When monoclinic InS (No. 12) is calculated with PET-OMAD-S+D3(BJ) (machine-learned potential), the volume is 24.7 Å³/atom. Measurements on InS (Pnnm) find a volume of 23.29 Å³/atom (diffraction).
We ran HSE06 on Cs3Cl2I (P-3m1) and found that its volume is 48.4 Å³/atom.
We ran r²SCAN on rhombohedral Ga2Al5P4Sb3 (No. 160) and found that its volume is 24.0 Å³/atom.
We ran PBEsol on tetragonal RuPt (No. 129) and found that its volume is 14.2 Å³/atom.
We ran LDA on rhombohedral In4Al3Sb6As (No. 160) and found that its volume is 30.5 Å³/atom.
We ran MS1 on rhombohedral Ca2SeS (No. 166) and found that its volume is 25.2 Å³/atom.
We ran HSE06 on orthorhombic W3Cr (No. 65) and found that its volume is 14.8 Å³/atom.
When rhombohedral CaHgBr2 (No. 166) is calculated with PET-MAD-S 1.6 (machine-learned potential), the volume is 38.0 Å³/atom.